DFT results

K2SBr3I3 (R3m) | SevenNet-l3i5+D3(BJ) (machine-learned potential) | volume 33.7 Å³/atom
MoSe2 (molybdenum diselenide), 2D sheet | DFT-HSE06 | electron affinity 3.83 eV
ordered Ga0.5Al0.5As (P1), neutral Al vacancy defect (site 2 of 3), 24-atom cell | revPBE+D3(BJ) (remark: doubtful) | net spin moment of the cell 0.140 μB | largest spin moment on one atom 0.076 μB
demicheleite-(Cl) (bismuth sulfide chloride), Bi-site Mg, 1 in 8 | PBE+D3(BJ) | lattice constant a 8.364 Å | lattice constant b 3.987 Å | lattice constant c 8.966 Å | mean distance from the doped site to its 5 nearest neighbours 2.585 Å | change in volume per atom -1.546 %
NiFe (C2), (100) slab, 8.1 Å film | PET-OMat-S (machine-learned potential) | surface energy 2.02 J/m2
Fe2Ni (P-3m1), (10-10) surface, 10.1 Å film | PET-OMat-S (machine-learned potential) | surface energy 2.25 J/m2
Hf3W3Mo2N8 (Pm) | DFT (LDA) | volume 10.3 Å³/atom
orthorhombic barium bromide, (001) slab, 4.9 Å film | DFT-r2SCAN | electron affinity 2.07 eV
GeS (germanium monosulfide) (R3m), (11-20) slab, 16.9 Å film | BLYP | calculated smallest direct gap 0.780 eV [observed: bulk GeS (Pnma): smallest direct gap 1.6 eV (single crystal, room-temperature absorption)]
VGaSb (P3112), (0001) slab, 4.6 Å film | DFT-PBEsol | work function 4.26 eV
Mg6CdFeO8 (P4/mmm), neutral O vacancy defect (next to 1 Cd, 1 Fe and 4 Mg), 32-atom cell | DFT-PBE | density of states within about 0.4 eV of the Fermi level 0.169 states/eV per atom | spin polarisation near the Fermi level -86.66 % | net spin moment of the cell 7.999 μB | largest spin moment on one atom 3.564 μB
ordered W0.5Mo0.5Se2 (C2/m), 2D sheet, 2 layers | optB88-vdW | electron affinity 4.00 eV
Mg5Ag2Zn5 (Pm) | DFT-PBE | volume 18.2 Å³/atom
monoclinic Nb6C5 (C2/m), (110) surface, 4.5 Å film | DFT-PBEsol | density of states within about 0.2 eV of the Fermi level 0.722 states/eV per atom
Pb2SnSe3 (I4/mmm), (100) surface, 8.6 Å film | DFT (LDA) | calculated band gap 0.79 eV [observed: Pb2SnSe3 (alloy, Fm-3m): band gap 0.1 eV (film, doped, 2 K, infrared Landau-level magneto-spectroscopy)]
CuO (P42/mmc), (101) surface, 5.0 Å film | DFT-PBEsol | surface energy 0.61 J/m2
SiGe (Cmc21) | DFT-r2SCAN | volume 21.5 Å³/atom
ZnSe (zinc(II) selenide), (110)-oriented film, about 8 Å thick, with Te for the outermost Se | revPBE | electron affinity 3.13 eV
HgCd2SeTe2 (I-4m2), (100) slab, 6.9 Å film | DFT-PBE | mean distance to the nearest neighbour 2.744 Å | distance between the film's outermost nuclei 5.087 Å | shortest distance between two atoms 2.647 Å
Al2S3 (aluminium sulfide) (R-3c), (10-10) slab, 5.2 Å film | DFT (LDA) | electron affinity 3.84 eV
NbPt2Si3 (Pmc21), Si-site Zn (next to 1 Nb, 5 Pt and 2 Si), 1 in 12 | DFT-PBE | density of states within about 0.4 eV of the Fermi level 0.395 states/eV per atom
Bi4SeS (P-3m1), Te substituting for S, 1 in 6 | PBE+D3(BJ) | density of states within about 0.4 eV of the Fermi level 0.426 states/eV per atom
YNbO4 (yttrium niobate) (P2/c), (001) slab, 7.9 Å film | DFT-PBEsol | surface energy 0.99 J/m2
Ga2SbP (P-4m2) | DFT-PBE | volume 25.4 Å³/atom